First-principles data

W3Ni2 [Immm, No. 71], at the lattice parameters of Fe3Ni2
functional: DFT (PBE)
average nearest-neighbor distance: 2.422 Å
mean bond length between the W site and its 12 nearest neighbours: 2.591 Å

zinc-blende LiCl
functional: DFT-LDA
mean atomic volume: 18.9 Å³/atom
lab value: LiCl (Fm-3m): volume = 17.00 Å³/atom (diffraction)

TiCu [Pmma]
functional: DFT (PBEsol)
mean density of states in a window of roughly ±0.2 eV centred on EF: 1.278 states/eV per atom
mean Fermi speed: 2.333 10⁵ m/s
highest spin magnetic moment among all atomic sites: 0.000 μ_B

trigonal Li2ZrF6, (0001)-plane biaxial strain: +1%, cell clamped out of plane
functional: SCAN
remark: doubtful
electron effective mass: 4.57 m0